DFT results

* CdGa2In2MgO8 [Pm]: DFT (PBE) (remark: doubtful: it includes the strain energy of another functional's geometry) formation energy from the elements -1.7 eV/atom
* Mg3Zn3TeSe5 [P31m]: AM05 formation energy from the elements -0.8 eV/atom
* GeSiW [Cmmm]: DFT (PBE) (remark: doubtful: it includes the strain energy of another functional's geometry) formation energy from the elements 0.0 eV/atom
* Al3As4Ga3Sb2 [P3m1]: DFT (PBEsol) formation energy from the elements -0.3 eV/atom
* HfN2Ta [P-6m2]: DFT (r2SCAN) (remark: doubtful: it includes the strain energy of another functional's geometry) formation energy from the elements -1.6 eV/atom
* zinc-blende ScN [F-43m]: DFT (PBE) (remark: doubtful: it includes the strain energy of another functional's geometry) formation energy from the elements -1.6 eV/atom; vs expt.: ScN (Fm-3m): formation enthalpy -284.5 kJ/mol (single crystal, 298 K)
* cubic PdSe2: DFT (r2SCAN) formation energy from the elements -0.3 eV/atom
* GeO4Si [P6_3mc]: DFT (PBEsol) formation energy from the elements -2.1 eV/atom
* BiSbSe2Te [R3m], atomically thin sheet, 1L: SCAN (remark: doubtful: it includes the strain energy of another functional's geometry) formation energy from the elements -0.2 eV/atom
* Ta2MoC3 [C2/m]: DFT (r2SCAN) formation energy from the elements -0.5 eV/atom
* Ag2F5Na3 [Immm]: vdW-DF formation energy from the elements -2.3 eV/atom
* BiSb3SSe5 [Cm]: PBE+D3(BJ) formation energy from the elements -0.3 eV/atom
* PbSn2O3 [P21/m]: MACE-MPA-0 (machine-learned potential) formation energy from the elements -1.4 eV/atom
* PtNiSi2 [Pmn21]: PET-OMat-S (machine-learned potential) formation energy from the elements -0.6 eV/atom
* Nb5O15Ta [P1]: DFT (PBE) (remark: doubtful: it includes the strain energy of another functional's geometry) formation energy from the elements -2.6 eV/atom
* C2Na2Pd [P-3m1]: DFT (r2SCAN) formation energy from the elements -0.1 eV/atom
* AgAu2Pt3 [Amm2]: DFT (PBEsol) formation energy from the elements 0.0 eV/atom
* CN2Nb3 [Amm2]: DFT (PBE) formation energy from the elements -0.8 eV/atom
* GeMoSi [I4mm]: PET-OMAD-S (machine-learned potential) formation energy from the elements -0.4 eV/atom
* Ge4HfO16Si2Sn [Cm]: r2SCAN+rVV10 (remark: doubtful: it includes the strain energy of another functional's geometry) formation energy from the elements -2.4 eV/atom
* rock-salt MgSe [Fm-3m]: DFT (PBEsol) formation energy from the elements -1.3 eV/atom; vs expt.: formation enthalpy -293 kJ/mol (powder, tabulated experimental enthalpy)
* Hg4SSe2Te3Zn2 [Pm]: PET-OMAD-S (machine-learned potential) formation energy from the elements -0.3 eV/atom
* O4SiSn [C2]: revPBE formation energy from the elements -1.9 eV/atom
* AlAs10GaIn8 [Pm]: DFT (LDA) (remark: doubtful: it includes the strain energy of another functional's geometry) formation energy from the elements -0.2 eV/atom